Simulation summary

We ran HSE06+D3(BJ) on CuNCO (space group Cmcm, #63) and found that its volume is 12.9 Å³/atom. When Al6BP7 (space group R3m) is calculated with r2SCAN, the volume is 19.4 Å³/atom. We ran PBEsol on Zr2CoSi2 (space group C2/m) (+1.6% uniaxial strain along [010]) and found that its volume is 15.7 Å³/atom. We ran PBEsol on TiSrN₂ (space group P4/nmm, #129) and found that its volume is 14.2 Å³/atom. When ordered Pd₄Te₀.₅S₀.₅ (space group P-4, #81) is calculated with mBEEF, the volume is 15.8 Å³/atom. We ran GAM on V2Al (space group Cmcm) (+1% biaxial strain in the (010) plane) and found that its volume is 14.0 Å³/atom. We ran TM on Ba₂Sb (space group Fm-3m, #225) and found that its volume is 45.5 Å³/atom. We ran r2SCAN+rVV10 on boron nitride (space group Fmm2, #42) (under 2 GPa pressure) and found that its volume is 8.5 Å³/atom. When BN (F-43m) at ambient pressure is measured, the volume is 5.91 Å³/atom (diffraction). We ran PBEsol on ilmenite-type ZnSiO3 (space group R-3) and found that its volume is 9.0 Å³/atom. Measurements on ZnSiO3 (C2/c) find a volume of 11.05 Å³/atom (diffraction). When BiNa₂IO₆ (space group Fm-3m, #225) is calculated with PBE0, the volume is 14.1 Å³/atom. When AuSeCl (space group P-1, #2) is calculated with optB86b-vdW, the volume is 26.4 Å³/atom. When SrSiP (space group P4/nmm, #129) is calculated with MACE-MPA-0 (machine-learned potential), the volume is 26.3 Å³/atom. We ran HSE06 on WVNbTi (space group F-43m, #216) (under 3 GPa pressure) and found that its volume is 15.5 Å³/atom. When Ga₂In₂Ba (space group I4/mmm, #139) (under 4 GPa pressure) is calculated with r2SCAN+SOC, the volume is 24.1 Å³/atom. When barium disulfide (space group Immm, #71) (+2.4% (010) biaxial strain) is calculated with WC, the volume is 30.0 Å³/atom. Experiment gives unstrained BaS2 (C2/c) a volume of 29.04 Å³/atom (diffraction). When Au₅Si (space group P-62m, #189) is calculated with PET-OMat-S (machine-learned potential), the volume is 17.5 Å³/atom.